SrAgTeF [P4/nmm] by r2SCAN+rVV10 -> atomic volume 22 Å^3/atom
tetragonal Ru2Si3 [P-4c2] by r2SCAN+rVV10 -> atomic volume 14 Å^3/atom [expt.: volume 13.47 Å³/atom (diffraction)]
YSc3O6 [P2_1/m] by SCAN -> atomic volume 11 Å^3/atom
RbSn3As3 [Pnma] by r2SCAN+rVV10 -> atomic volume 30 Å^3/atom
Sc2FeC2 [C2/m] by DFT (r2SCAN) -> atomic volume 13 Å^3/atom
NdFeO3 [Pnma] by hybrid DFT (HSE06) -> atomic volume 12 Å^3/atom [expt.: volume 11.82 Å³/atom (293 K, diffraction)]
ZrTa11Si24 [C2] by DFT (r2SCAN) -> atomic volume 15 Å^3/atom
ordered Mg0.25Zn0.75S [P-43m] by hybrid DFT (HSE06) -> atomic volume 21 Å^3/atom
LiAlGeS4 [I-4] by r2SCAN+rVV10 -> atomic volume 21 Å^3/atom
P4S5 [P2_1/m] by r2SCAN+rVV10 -> atomic volume 23 Å^3/atom [expt.: volume 23.20 Å³/atom (diffraction)]
In6Al7 [R-3m] by DFT (r2SCAN) -> atomic volume 21 Å^3/atom
Rb3V5O14 [P31m] by DFT (r2SCAN) -> atomic volume 16 Å^3/atom [expt.: volume 15.78 Å³/atom (293 K, diffraction)]